DFT results

* TaW3Mo2 (Cm): r2SCAN+rVV10 (remark: doubtful: it includes the strain energy of another functional's geometry) formation energy -0.07 eV/atom
* CdI2-type MgI2 (P-3m1), isolated sheet, 1 monolayer: r2SCAN+D3(BJ) electron affinity 2.44 eV
* HfWO5 (Pmma), neutral W-on-Hf antisite, 28-atom cell, from the pure elements: PBEsol (remark: doubtful) formation energy 4.09 eV
* Ag3Cl2F (I4/mmm): PBE hole mass (harmonic mean over directions) 0.878 m_e, shear modulus (Hill average) 6.79 GPa, Young's modulus (Hill average) 19.34 GPa, elastic constant C11 53.13 GPa, elastic constant C12 43.93 GPa, elastic constant C13 31.29 GPa
* TiNbRu2 (P4/mmm), (110) face, 4.3 Å thick film: PBE (remark: doubtful: it includes the strain energy of another functional's geometry) surface energy 2.24 J/m2
* GaP (R-3m), (0001) face, 6.4 Å thick film: HSE06@PBE electron affinity 2.81 eV [measured: GaP (cubic, F-43m): electron affinity 4 eV]
* Ba2ZrSnO6 (P4/mmm): HSE06@PBE computed widest gap near the Fermi level 3.585 eV, computed gap between filled and empty levels 3.585 eV [measured: BaZr0.5Sn0.5O3 (alloy, Pm-3m): band gap 4.2 eV (UV-vis diffuse reflectance at room temperature)]
* ordered Sn0.5Ge0.5Bi2Te4 (C2/m), isolated sheet, 1 monolayer: r2SCAN+rVV10 cleavage energy 0.30 J/m2